First-principles data

Compound; Symmetry; Case; Method; Remark; Result; experiment
PtPd2Cu9; P4/mmm; -1% uniaxial deformation along [100]; PET-OMat-S (machine-learned potential); -; "energy relative to the unstrained cell 0.356 meV/atom; uniaxial stress, positive in tension -0.876 GPa"; -
KTlAu2I4; I222; ε_biax = -3.6% in the (010) plane; GGA-PBEsol; doubtful: two programs disagree under PBEsol; hole mass (harmonic mean over directions) 1.556 m_e; -
Hf2GeSiO8; I-4; -; GGA-PBEsol; -; volume 9.9 Å³ per atom; -
HfZr3Zn2Al6; R3m; -; r²SCAN; -; energy of formation -0.56 eV per atom; -
BaBi2O6; P-31m; -; HSE06; -; calculated smallest direct gap 2.857 eV; optical gap = 1.93 eV (diffuse reflectance)
1T-SiTe2; P-3m1; -; r²SCAN+D3(BJ); -; volume 27.8 Å³ per atom; -
Ta2MoO8; Cmm2; -; MS2; -; volume 13.8 Å³ per atom; -
FeIr4Ni2Pd; Pm; -; AM05; -; "density of states within about 0.2 eV of the Fermi level 1.461 states/eV per atom; spin polarisation near the Fermi level -5.44 %; largest spin moment on one atom 2.595 μB"; -
MoPd4; I4/m; ε_biax = +2% in the (001) plane; WC; -; calculated band gap 0.00 eV; -
VCrPt6; P-6m2; -; r²SCAN; doubtful: two programs disagree under PBEsol; net moment 0.47 μB per atom; -
Mg2Zn3Se3Te2; Cm; -; HSE06; -; calculated smallest direct gap 2.358 eV; -
Mg2Sc2Nb; I4/mmm; -; PET-MAD-S 1.6 (machine-learned potential); -; volume 22.2 Å³ per atom; -
Au5Al3; Cmmm; -; r²SCAN+SOC; -; volume 16.3 Å³ per atom; -
NiPt2PdSi4; Pm; -; GGA-PBEsol; -; energy of formation -0.68 eV per atom; -
trippkeite copper(II) metaarsenite; -; ε_biax = +1.5% in the (110) plane; LDA; -; net moment 0.00 μB per atom; unstrained CuAs2O4 (tetragonal trippkeite (schafarzikite type), P42/mbc): saturation moment per atom = 0.15 μB (1.85 K, SQUID magnetization)
Y3TaCo8; R3m; -; GGA-PBEsol; -; energy of formation -0.16 eV per atom; -
HfTa3Nb3C7; R3m; at p = 5 GPa; r²SCAN; -; change in volume -1.534 %; -
Nb8Rh; I4/mmm; -; GGA-PBEsol; -; volume 17.0 Å³ per atom; -
WNi5Al4; P4/mmm; +1.5% biaxial strain in the (001) plane; GGA-PBEsol; -; "density of states within about 0.2 eV of the Fermi level 0.598 states/eV per atom; energy relative to the unstrained cell 3.739 meV/atom; mean in-plane stress, positive in tension 3.242 GPa"; -
CH4N2Se; P-421m; -; DD-r²SCANH; -; calculated band gap 6.32 eV; -
Mo5Ru; P4/mmm; -; BEEF-vdW; -; density of states within about 0.2 eV of the Fermi level 1.044 states/eV per atom; -
CAl4I6O; R3m; -; HSEsol; -; mean electron mass 0.66 electron masses; -
TiSiC2; R3m; -; GGA-PBEsol; -; energy of formation -0.09 eV per atom; -
BaSrScFeO6; F-43m; -; r²SCAN; not the ground state; volume 12.3 Å³ per atom; -
PbCuO2; Cmmm; -; SevenNet-l3i5 (machine-learned potential); -; lowest optical phonon at the zone centre (negative if imaginary) -91.81 cm⁻¹; -
AlCoNiCu; Pmmm; -; GGA-PBEsol; -; "density 7.772 g/cm³; mean distance to the nearest neighbour 2.449 Å; lattice constant a 3.160 Å; lattice constant b 3.743 Å; lattice constant c 3.761 Å; mean distance from the Al site to its 12 nearest neighbours 2.519 Å"; -
Ac2HfN2Se2; I4/mmm; -; GGA-PBEsol; -; bulk modulus 103 GPa; -
Si5Se7; C2/m; -; HLE17; doubtful: the average over energy may be far from the value at the Fermi level itself, and can even change the other way; density of states within about 0.4 eV of the Fermi level 0.247 states/eV per atom; -
ZrHf3SSe7; Cm; -; GGA-PBEsol; -; calculated smallest direct gap 0.358 eV; -
ScAu6Bi; P4/mmm; -; AM05; doubtful: it includes the strain energy of another functional's geometry; energy of formation -0.23 eV per atom; -
Ni2Ge (dinickel germanide); P4/nmm; ε_biax = +2% in the (001) plane; LDA; -; density of states within about 0.2 eV of the Fermi level 0.301 states/eV per atom; -
FeGe2 (iron digermanide); P42/mnm; -; GGA-PBEsol; -; volume 16.2 Å³ per atom; -